Ga2As2H2ICl (space group R3m, no. 160) | HSE06+D3 | volume 22 Å³ per atom
V3B4 (space group P4_2/nmc, no. 137) | r2SCAN | volume 8 Å³ per atom [experimental value: V3B4 (Immm): volume = 8.52 Å³/atom (diffraction)]
HfNb5Mo4 (space group R-3m, no. 166) | r2SCAN | volume 17 Å³ per atom
Zn6Mn5Ge2SiN14 (space group P1) | r2SCAN | volume 11 Å³ per atom
MoBO3 (space group R-3c, no. 167) | PBEsol | volume 10 Å³ per atom
Ba2TaO4 (space group Pnma, no. 62) | r2SCAN | volume 19 Å³ per atom
BaCuScTe3 (space group Cmcm, no. 63) | r2SCAN | volume 30 Å³ per atom
GaB4N4 (space group P-6m2) | r2SCAN+rVV10 | volume 11 Å³ per atom
Nb5TcNi2B6 (space group Cm, no. 8) | PBEsol | volume 11 Å³ per atom
LaSc3C3 (space group R3c) | HSEsol | volume 15 Å³ per atom
Ge4SbPTe4 (space group R3m, no. 160) | r2SCAN | volume 27 Å³ per atom
Pd2Zn (space group I4/mmm, no. 139) | LDA | volume 14 Å³ per atom
Ba4ScCrW2O12 (space group R-3m, no. 166) | SCAN | volume 13 Å³ per atom
FeAlGe (space group I4mm, no. 107) | r2SCAN | volume 13 Å³ per atom
Hf5Tc3O (space group P4/mmm, no. 123) | PBEsol | volume 16 Å³ per atom
6H-BaRuO3 (space group P63/mmc) | r2SCAN | volume 13 Å³ per atom [experimental value: BaRuO3 (R-3m): volume = 13.78 Å³/atom (diffraction)]
Co2AlB2 (space group Cmmm, no. 65) | r2SCAN | volume 9 Å³ per atom
La4NiI3 (space group P-6m2, no. 187) | r2SCAN | volume 32 Å³ per atom
Ta7WGe8As8 (space group P4mm, no. 99) | r2SCAN | volume 17 Å³ per atom
HgAs2 (space group P4_12_12, no. 92) | r2SCAN | volume 27 Å³ per atom
Ba3La2Ge2S4 (space group R-3m, no. 166) | r2SCAN+rVV10 | volume 28 Å³ per atom
Nb4C3N (space group R-3m, no. 166) | r2SCAN | volume 11 Å³ per atom
Mo3Ir (space group Pm-3n, no. 223) | r2SCAN | volume 15 Å³ per atom
W2MnB2 (space group P4/mbm) | r2SCAN | volume 11 Å³ per atom [experimental value: volume = 10.58 Å³/atom (diffraction)]